Crystal & Symmetry & System & lab value & Theory & Result \\
\hline
double perovskite Ba2ScNbO6 & Fm-3m & (210) surface & - & r2SCAN & surface energy 1.32 J m⁻² \\
rutile (TiO$_{2}$) & - & (110) facet & ionisation energy = 7.67 eV (single crystal, (110) face, UPS work function plus XPS valence-band edge) & r2SCAN & valence band maximum below the vacuum level 7.70 eV \\
monoclinic AlNbO4 & C2/m & - & - & r2SCAN & electron self-trapping energy 0.43 eV; self-trapped electron level depth 1.29 eV \\
orthorhombic Ta$_{3}$GaN (tantalum gallium nitride) & Cmcm & - & - & r2SCAN & heat of formation -0.72 eV/atom \\
cubic Y$_{3}$AlN (yttrium aluminum nitride) & Pm-3m & (110) facet & - & r2SCAN & surface energy 1.47 J m⁻² \\
monoclinic Sc$_{8}$PtAu$_{2}$ intermetallic & C2/m & - & - & r2SCAN & theoretical density 6.69 g/cm^3; decomposition energy ΔE$_{d}$ (compound minus competing phases) 27 meV per atom; cohesive energy E$_{c}$ 4.70 eV/atom; electronic density of states at the Fermi level N(E$_{F}$) 0.35 per eV per atom \\
tetragonal Sm$_{2}$O$_{2}$Te & I4/mmm & - & - & r2SCAN+rVV10 & theoretical density 7.59 g/cm^3; decomposition energy ΔE$_{d}$ (compound minus competing phases) -171 meV per atom \\
monoclinic SrAs$_{2}$O$_{4}$ & C2/m & - & - & DD-r2SCANH with spin-orbit coupling & theoretical E$_{gap}$ 6.01 eV \\